Calculated properties

When Au (Fm-3m) is measured, the volume is 16.96 Å³/atom (diffraction).
Q: What does hybrid DFT (HSE06) give for Au?
A: The mean atomic volume is 17.6 Å3/atom.

Q: What does PET-MAD-S 1.6 (machine-learned potential) give for Mo2SiC [Imm2]?
A: The G_H is 125.4 GPa, the Young's modulus (Voigt–Reuss–Hill average) is 327.4 GPa, the Poisson's ratio (Hill) is 0.306, the polycrystalline longitudinal sound velocity is 7.457 km s⁻¹, the shear sound speed (polycrystalline) is 3.944 km s⁻¹ and the Θ_D (elastic) is 574.1 K.